| Compound | Space group | Case | Method | Result | expt. |
|---|---|---|---|---|---|
| HfSn3S2Se6 | P3m1 | As_Se (site 3 of 6), 1 in every 18 substituted | PBE+D3(BJ) | lattice parameter a 3.772 Å; lattice constant c 23.55 Å; ⟨d⟩ from the doped site to its 3 NNs 2.690 Å; volume change per atom -1.558 % | - |
| monoclinic HfO2 | - | - | DFT (PBEsol) | lattice parameter a 5.077 Å; lattice constant b 5.157 Å; lattice constant c 5.245 Å; conventional unit cell angle β 99.64 degrees | a = 5.116, b = 5.172, c = 5.295 Å (on the paper's own axes) |
| Cd2PI | R3m | - | DFT (PBEsol) | lattice parameter a 4.350 Å; lattice constant c 22.61 Å; density 5.147 g/cm³; mean nearest-neighbor separation 2.590 Å; min. internuclear distance 2.441 Å | - |
| Ti3Mo3Al2C4 | P3m1 | Sn substituting for Al (next to 6 Al and 6 Mo), 25% Sn | DFT (r2SCAN) | lattice parameter a 3.037 Å; lattice constant c 18.69 Å; ⟨d⟩ from the doped site to its 12 NNs 2.983 Å; volume change per atom 1.976 % | - |
| TiPtS2Se2 | P-3m1 | Bi_S, 1 in every 8 substituted | rev-vdW-DF2 | lattice parameter a 3.614 Å; lattice constant c 11.06 Å; ⟨d⟩ from the doped site to its 3 NNs 2.935 Å; volume change per atom 2.724 % | - |
| FeCoNiAl | P4mm | - | DFT (PBEsol) | lattice parameter a 2.877 Å; lattice constant c 5.521 Å; density 7.282 g/cm³; mean nearest-neighbor separation 2.439 Å; min. internuclear distance 2.415 Å | - |
| CuPt-ordered In2PAs | R3m | - | DFT (PBEsol) | lattice parameter a 4.222 Å; lattice constant c 20.70 Å; density 5.231 g/cm³; mean nearest-neighbor separation 2.566 Å; min. internuclear distance 2.544 Å | - |
| CuAl2-type AgIn2 | - | - | DFT (PBE) | lattice parameter a 6.949 Å; lattice constant c 5.817 Å; density 7.979 g/cm³; mean nearest-neighbor separation 2.972 Å; min. internuclear distance 2.909 Å | a = 6.869, c = 5.604 Å (tetragonal) |